Ac2SiO5 (P2_1/c) by PBE0 → volume per atom 16.0 Å^3/atom
CuInSi2P4 (I-42m) by HSE06+D3 → volume per atom 18.9 Å^3/atom
LaYGaN3 (C2/c) by r2SCAN+rVV10 → volume per atom 14.4 Å^3/atom
NaNb8In (P4/nmm) by r2SCAN+rVV10 → volume per atom 19.6 Å^3/atom
Ag4PbMg13In2Te20 (I-4) by r2SCAN+rVV10 → volume per atom 33.5 Å^3/atom
HfAl2 (Fd-3m) by r²SCAN → volume per atom 17.1 Å^3/atom
full-Heusler Fe2NbAl (Fm-3m) by r²SCAN → volume per atom 12.7 Å^3/atom
ordered Ge0.6Si0.4 (P4_12_12) by r2SCAN+rVV10 → volume per atom 21.8 Å^3/atom
HgAs2O6 (P-31m) by r²SCAN → volume per atom 11.5 Å^3/atom; vs experiment: volume 11.28 Å³/atom (293 K, diffraction)
Ni2Pt3Si3 (Pbam) by r²SCAN → volume per atom 13.6 Å^3/atom
ordered W0.5Mo0.5O3 (P2_1/c) by r²SCAN → volume per atom 13.3 Å^3/atom
CsZr4N5 (P6_3/mmc) by r2SCAN+rVV10 → volume per atom 14.1 Å^3/atom